How well do first-principles methods describe rock-salt AgF (Fm-3m)?

Lattice constant a. Calculations give 4.998 Å with HSE, 4.919 Å with r²SCAN, 4.936 Å with vdW-DF3-opt2, 4.921 Å with r2SCAN0, 4.881 Å with GGA-PBEsol, 4.979 Å with rVV10, 4.992 Å with PBE0, 4.992 Å with revPBE+D3, 4.79 Å with LDA, 4.942 Å with optB86b-vdW, 5.165 Å with RPBE, 5.014 Å with GGA-PBE, 4.995 Å with LAK and 4.885 Å with r2SCAN+rVV10. Measurements give 4.92 Å (rocksalt, 298 K).

Bulk modulus. Calculations give 75 GPa with r²SCAN and 57.34 GPa with PET-OMat-S (machine-learned potential). Measurements give 61 GPa (6-coordinated).

LO phonon. Calculations give 290 cm⁻¹ with HSE, 281 cm⁻¹ with B3LYP, 308 cm⁻¹ with HSE06+D3, 305 cm⁻¹ with HSEsol, 293 cm⁻¹ with PBE0, 314 cm⁻¹ with r2SCAN0 and 304 cm⁻¹ with r2SCANh. Measurements give 9.6 THz, or 320 cm⁻¹ (NaCl structure).

Cohesive energy. Calculations give 2.76 eV/atom with RPA, on the r2SCAN structure, 2.77 eV/atom with GGA-PBE, 3.17 eV/atom with r2SCAN+rVV10, 3.01 eV/atom with r²SCAN and 2.75 eV/atom with the RPA on formation and cohesion (on r2SCAN's orbitals). In the lab it is 571 kJ/mol, or 2.96 eV per atom (heats of formation), 135.5 kcal/mol, or 2.938 eV per atom (NaCl type) and 136 kcal/mol, or 2.95 eV per atom (six-coordinate structure).

Volume. Calculations give 15.55 Å³/atom with PBE0, 14.9 Å³/atom with r²SCAN, 13.74 Å³/atom with LDA, 14.58 Å³/atom with GGA-PBEsol, 14.65 Å³/atom with r2SCAN+D3, 14.8 Å³/atom with revTPSS, 16.76 Å³/atom with vdW-DF2, 14.7 Å³/atom with SCAN, 16.83 Å³/atom with revPBE, 15.63 Å³/atom with HSE, 15.18 Å³/atom with PBE+D3(BJ), 14.91 Å³/atom with AM05, 15.83 Å³/atom with PBE+SOC and 15.81 Å³/atom with GGA-PBE. In the lab it is 14.89 Å³/atom (diffraction).

Band gap. Calculations give 2.28 eV with HISS, on the r2SCAN structure, 1.36 eV with HSE, 0.00 eV with LDA, 0.00 eV with OFR2, 0.00 eV with TPSS, 0.00 eV with r²SCAN, 0.00 eV with vdW-DF2, 0.00 eV with GGA-PBEsol, 0.00 eV with revPBE+SOC, 2.43 eV with r2SCAN0, 0.00 eV with revTPSS, 0.00 eV with PBE+rVV10L, 2.21 eV with PBE0 and 0.00 eV with r2SCAN+D4. Measurements give 2.8 eV.

Direct gap. Calculations give 3.33 eV with B3LYP, 4.11 eV with r2SCAN0, 2.74 eV with mTASK, on the r2SCAN structure, 3.11 eV with PBEsol-1/2, on the r2SCAN structure, 1.57 eV with LAK, 1.29 eV with RPBE, 2.50 eV with r2SCANh, 4.67 eV with QSGW with the vertex, 2.48 eV with TASK, on the r2SCAN structure, 2.48 eV with GLLB-SC, on the r2SCAN structure, 3.05 eV with HSE, 3.05 eV with HSE06, on the r2SCAN structure, 3.81 eV with PBE0 and 3.05 eV with HSE06+D3. Experiment gives 4.63 eV (smallest direct gap, single crystal, direct transition at zone centre).

TO phonon. Calculations give 174 cm⁻¹ with AM05, 189 cm⁻¹ with GGA-PBEsol, 148 cm⁻¹ with B3LYP, 192 cm⁻¹ with r²SCAN, 161 cm⁻¹ with PBE0, 186 cm⁻¹ with vdW-DF3-opt2, 211 cm⁻¹ with LDA, 124 cm⁻¹ with RPBE, 203 cm⁻¹ with PET-MAD, harmonic, on a structure that the potential relaxed and DFT didn't, 133 cm⁻¹ with revPBE, 150 cm⁻¹ with BEEF-vdW, 159 cm⁻¹ with GGA-PBE, 187 cm⁻¹ with r2SCAN0 and 178 cm⁻¹ with revPBE+D3. In the lab it is 5.1 THz, or 170 cm⁻¹ (NaCl structure).

Formation energy. Calculations give -1.101 eV/atom with r2SCAN-L, -1.107 eV/atom with SCAN, -0.929 eV/atom with GGA-PBE, -1.151 eV/atom with PET-MAD (a learned potential that was trained on r2SCAN), at its own relaxed structure and not DFT's, -1.02 eV/atom with the RPA on formation and cohesion (on r2SCAN's orbitals), -1.062 eV/atom with HSE, -1.053 eV/atom with optB88-vdW, -1.452 eV/atom with LAK, -1.075 eV/atom with PBE0, -1.139 eV/atom with r²SCAN, -0.913 eV/atom with OFR2, -0.837 eV/atom with GGA-PBEsol, -1.248 eV/atom with r2SCAN0 and -0.926 eV/atom with LDA. Measurements give -204.6 kJ/mol, or -1.06 eV/atom (formation enthalpy, 298 K), -48.5 kcal/mol, or -1.05 eV/atom (formation enthalpy, NaCl type, 298 K), -202.9 kJ/mol, or -1.051 eV/atom (formation enthalpy, 298 K) and -204.7 kJ/mol, or -1.0608 eV/atom (formation enthalpy).

Density. Calculations give 6.77 g/cm³ with PBE0, 7.07 g/cm³ with r²SCAN, 7.668 g/cm³ with LDA, 6.683 g/cm³ with GGA-PBE, 6.74 g/cm³ with HSE, 7.18 g/cm³ with HSEsol, 7.23 g/cm³ with r2SCAN+rVV10 and 7.248 g/cm³ with GGA-PBEsol. Measurements give 7.076 g/cm³ (rock salt (B1)).